First-principles data

According to DFT (PBEsol), the (010) surface of TiGeSi (space group P2_1/c, #14) (7.3 Å film) has a work function of 3.99 eV.

At the DFT-LDA level, a thin (110)-oriented layer of tungsten oxide (WO2) (about 10 Å thick, with S for the outermost O) shows a work function of 5.01 eV.

At the PBE+D3 level, the point defect Cl_Se (site 1 of 2) in sodium gallium selenide (Na2Ga2Se3) (space group C2/m, #12) (1 in 12) (remark: doubtful: it includes the strain energy of another functional's geometry) shows a substitution energy of 0.40 eV.

According to DFT (PBEsol), a neutral Ge vacancy in Ti2SiGe (space group Pmmm) (32-atom cell, from the pure elements) (remark: doubtful: it includes the strain energy of another functional's geometry) has a formation energy of 2.34 eV.

According to DFT (PBEsol), a neutral V vacancy in a sheet of VS2 (36-atom cell) has a work function of 5.62 eV.

According to DFT (PBEsol), the neutral point defect V_Al in CoNiAl intermetallic (space group P3m1, #156) (27-atom cell, from the pure elements) has a formation energy of 1.37 eV.

According to DFT (PBEsol), tantalum niobium carbide (Ta5NbC6) (space group P2/m, #10) has a formation energy of -0.67 eV/atom.

At the DFT (PBEsol) level, the (110) surface of cesium potassium fluoride (CsKF2) (space group P4/mmm, #123) (5.7 Å film) shows an electron affinity of 0.81 eV.

At the DFT (PBEsol) level, the neutral point defect V_O in rhombohedral In2O3 (30-atom cell, O-rich) (remark: doubtful: it includes the strain energy of another functional's geometry) shows a formation energy of 3.88 eV.

At the DFT (PBEsol) level, the (11-20) surface of pilsenite (Bi4Te3) (space group R-3m, #166) (6.7 Å film) shows a surface energy of 0.46 J/m2.

At the PBE+D3(BJ) level, Ga5P3NAs (space group Cm, #8) (remark: doubtful: it includes the strain energy of another functional's geometry) shows a formation energy of -0.33 eV/atom.

At the optB88-vdW level, Zr2N (space group P42/mnm) shows a density of states within about 0.4 eV of the Fermi level of 0.522 states/eV per atom.

According to DFT (PBE), the point defect Ge_P (next to 1 Al and 3 In) in indium aluminum phosphide (In2AlP3) (space group P3m1, #156) (1 in 12) (remark: doubtful: the moment doesn't fit the electron count, so bands are partly filled on this k-mesh) has a net spin moment of the cell of 0.556 μB and a largest spin moment on one atom of 0.081 μB.

Measurements on bulk AlN (zinc blende, F-43m) find a band gap of 5.34 eV (indirect). At the PBE0@PBE level, the (110) surface of 3C-AlN (6.2 Å film) shows a calculated band gap of 4.50 eV.

At the DFT (PBE) level, a neutral H interstitial in Co2NiSi6 (space group C2/m) (36-atom cell, from the pure elements) shows a formation energy of 0.96 eV.

Experiment gives Fe (Im-3m) a volume of 11.77 Å³/atom (300 K, diffraction). According to MACE-MPA-0 (machine-learned potential), bcc Fe has a volume of 11.9 Å³/atom.

According to DFT (PBEsol), the (11-20) surface of TaNbC2 (space group P-6m2) (9.3 Å film) has a surface energy of 2.47 J/m2.

At the PBE+D3(BJ) level, the point defect N_S (site 1 of 2) in SnSTe (space group P3m1, #156) (1 in 8) shows a density of states within about 0.4 eV of the Fermi level of 0.367 states/eV per atom.

At the r2SCAN meta-GGA level, Al3PAsSb (space group P3m1, #156) shows a lattice constant a of 4.080 Å and a lattice constant c of 10.04 Å.

According to r2SCAN meta-GGA, the (0001) surface of hcp Cu (8.2 Å film) has a density of states within about 0.2 eV of the Fermi level of 0.347 states/eV per atom.

According to PBE+D3, a thin (100)-oriented layer of BaHCl (about 9 Å thick, with Ca for the outermost Ba) has a calculated smallest direct gap of 3.976 eV.

At the AM05 level, the (10-11) surface of Sb3In2 (space group P-3m1, #164) (7.1 Å film) shows a work function of 3.89 eV.

According to PBE+D3, the (001) surface of clinopyroxene MgGeO3 (10.2 Å film) has an electron affinity of 3.65 eV.

At the BLYP level, the point defect Te_Se in a sheet of InGaSSe (1 in 9) (remark: doubtful) shows an electron affinity of 4.56 eV.